With r2SCAN, we obtain for Ti2Cr (No. 139) a shortest Ti–Cr distance of 2.77 angstrom.

With r2SCAN, we obtain for Ce2Ni5B4 (No. 12) a C11 of 294 GPa, a C12 of 113 GPa, a C13 of 73.2 GPa, a C22 of 217 GPa, a C23 of 95.0 GPa and a C33 of 238 GPa.

Calculations on CuAu6 (No. 166) with r2SCAN yield a resistivity × MFP, worst axis of 9.16 ×10⁻¹⁶ Ω m².

Calculations on GdScO3 (Imma) with r²SCAN shifted to the HSE06 gap yield a refractive index along the a axis at 589 nm of 2.08, a b-axis refractive index at 589 nm of 2.07 and a RI at 589 nm (along c) of 2.13. When GdScO3 (Pnma) is measured, the refractive index is 2.17 (film, ellipsometry at 400 nm).

With r2SCAN, we obtain for LaNiCuIn2 (P4/nmm) a width of the photon-energy range with hyperbolic dispersion of 0.00 eV and a ⟨ε2^inter⟩ (800–2500 nm) of 31.

With r²SCAN+rVV10, we obtain for CsTlI4 (No. 14) a volume of 45.9 Å³ per atom.

Calculations on Tb2S3 (Pnma) with r²SCAN shifted to the HSE06 gap yield a refractive index along the a axis at 589 nm of 2.93, a b-axis refractive index at 589 nm of 2.92 and a RI at 589 nm (along c) of 3.03.

Calculations on CsAu2F7 (C2/c) with r2SCAN yield a formation energy relative to the convex hull of 0.0 meV atom⁻¹, an energy of cohesion of 3.01 eV/atom, a mass density of 5.80 g/cm³ and an E_form (SOC) of -1.668 eV/atom.

Calculations on FeCr2O4 (No. 141) with r²SCAN+U yield a principal component of the electric field gradient at the iron site of 19.2 ×10²¹ V/m², an iron electric field gradient (EFG) asymmetry parameter of 0.00, a principal component of the electric field gradient at the chromium site of -1.79 ×10²¹ V/m², a chromium electric field gradient (EFG) asymmetry parameter of 0.37, an absolute value of the nuclear quadrupole coupling constant of chromium of 6.48 MHz and a Cr NQR frequency ν_NQR (highest line) of 3.31 MHz.

Calculations on CsAuI4O12 (No. 2) with r2SCAN yield an electron effective mass mn* (density of states) of 5.7 mₑ, a conduction band effective density of states Nc at 300 K of 3.4e+20 per cm³, an energy distance from the lowest conduction band to the next of 0.03 eV, a hole effective mass mp* of 9.0 mₑ, a mdh* of 8.3 mₑ and an effective DOS Nv (T = 300 K) of 6e+20 per cm³.

With HSE06, we obtain for Ag2Cr2VS6 (No. 12) a calculated direct gap Eg^dir of 1.35 eV.

Calculations on AgBiSeS (No. 186) with r²SCAN+rVV10 yield a mean net atomic charge of Ag from Bader analysis of 0.37 e, a mean net atomic charge of Bi from Bader analysis of 1.27 e, a mean net atomic charge of Se from Bader analysis of -0.78 e and a mean net atomic charge of S from Bader analysis of -0.87 e.